Computed values

## Sc2Pt8P in P4/mmm, at 4.5 GPa
N12 results
mean atomic volume: 15 Å^3/atom

## monoclinic Sn₃SeTe₂ in C2/c, monoclinic, (001)-plane biaxial strain: -0.8%
PBEsol results
calculated band gap: 0.0 eV

## monoclinic C₆HCl₂N₃O₆ in C2, monoclinic, under an applied pressure of 1.5 GPa
r2SCAN+D3(BJ) results
calculated band gap: 2.8 eV

## tetragonal Au₆InAl in P4/mmm, tetragonal
WC results
density of states within about 0.2 eV of the Fermi energy: 0.323 states/eV per atom

## rhombohedral Al₅PSb₄ in R3m, rhombohedral, +1.5% (0001) biaxial strain, out-of-plane dimension fixed
HSE06 results
avg. NN distance rNN: 2.599 Å
shortest center-to-vertex distance in the Al coordination polyhedron: 2.384 Å
distance from Al to its farthest first-shell neighbor: 2.681 Å

## cubic Li₃Zn in Fm3̄m, cubic
r2SCAN results
c44: 20.36 GPa
ν_VRH: 0.343

## tetragonal La₅As₄Bi in I4/mmm, tetragonal, uniaxial strain ε = -2% along [110]
SevenNet-0 (machine-learned potential) results
mean atomic volume: 31 Å^3/atom

## hexagonal niobium monosulfide (NbS) in P6̄m2, hexagonal
PBEsol results
mean atomic volume: 15 Å^3/atom
expt.: volume 15.55 Å³/atom (diffraction)